First-principles data

With HSE06@PBE, we obtain for the (11-20) surface of Al2PAs in R3m (9.9 Å film) an ionization potential of 5.91 eV.
With HSE06, we obtain for a (11-20)-oriented Cd$_3$S$_2$Se surface in P3m1, No. 156 (t$_{film}$ = 8.5 Å) an ionization potential of 6.52 eV.
With PBE, we obtain for a (010)-oriented ordered Sn$_{0.5}$Si$_{0.5}$O$_2$ surface in Cmmm, No. 65 (t$_{film}$ = 9.8 Å) an ionization potential of 6.98 eV.
Calculations on a (001)-oriented YTaO$_4$ surface in P2$_1$/c, No. 14 (t$_{film}$ = 11.3 Å) with PBE yield an ionization potential of 6.11 eV.
Calculations on a (11-20)-oriented MgCd$_2$SeTe$_2$ surface in P3m1, No. 156 (t$_{film}$ = 6.7 Å) with r2SCAN yield an ionization potential of 5.72 eV.
Calculations on a (010)-oriented Ta$_2$O$_5$ surface in Cmmm, No. 65 (t$_{film}$ = 19.5 Å) with HSE06@PBE yield an ionization potential of 6.82 eV.
Calculations on a (100)-oriented In$_3$Al$_2$As$_2$Sb$_3$ surface in Imm2, No. 44 (t$_{film}$ = 8.9 Å) with r2SCAN yield an ionization potential of 4.96 eV.
With LDA, we obtain for a (100)-oriented rutile TiO$_2$ surface (t$_{film}$ = 9.3 Å) an ionization potential of 8.00 eV. In experiments on TiO2 (P42/mnm), the ionisation energy is 7.36 eV (single crystal, (001) face, photoelectron spectroscopy).
Calculations on a (010)-oriented MgCdZn$_2$O$_4$ surface in Cm, No. 8 (t$_{film}$ = 8.3 Å) with PBEsol yield an ionization potential of 5.80 eV.
Calculations on a (111)-oriented Cu$_2$O surface in Pn-3m, No. 224 (t$_{film}$ = 10.0 Å) with PBE yield an ionization potential of 4.85 eV. Experiment gives the (111) surface of Cu2O (Pn-3m) an ionisation energy of 5.78 eV ((111) face, 90 K, 6 eV laser photoemission).
Calculations on a (11-20)-oriented rhombohedral GeTe surface (t$_{film}$ = 8.3 Å) with HSE06@PBE yield an ionization potential of 4.75 eV.
With HSE06, we obtain for the (11-20) surface of ZnInAlS4 in R3m (7.9 Å film) an ionization potential of 6.46 eV.